DFT results

hafnium zirconium sulfide (Hf2ZrS6), two-dimensional (2D) nanosheet by DFT (PBEsol) -> lattice parameter a 3.610 Å, length of lattice vector b 18.75 Å, avg. NN distance rNN 2.533 Å, vertical distance between the top and bottom atoms 2.902 Å
titanium monosilicide (P63/mmc) by DFT (PBEsol) -> volume per atom 16.4 Å³/atom
γ′-Ni3Al (Pm-3m) by revPBE -> near-Fermi-level density of states (DOS, window half-width ≈ 0.2 eV) 0.933 states/eV per atom, ⟨vF⟩ 2.315 10⁵ m/s, spin polarization around the Fermi energy -31.74 %, maximum local spin moment 0.208 Bohr magnetons; vs observed: ordered moment = 0.075 μB (cubic Cu3Au type (L1_2), for Ni, magnetisation)
Sn6C5Ge (P3m1), external pressure of 4.5 GPa by DFT (PBEsol) -> near-Fermi-level density of states (DOS, window half-width ≈ 0.4 eV) 0.183 states/eV per atom